DFT results

With LDA, we obtain for fcc Ni a V/N of 10.1 A^3/atom. When it is measured, the volume is 10.94 Å³/atom (diffraction).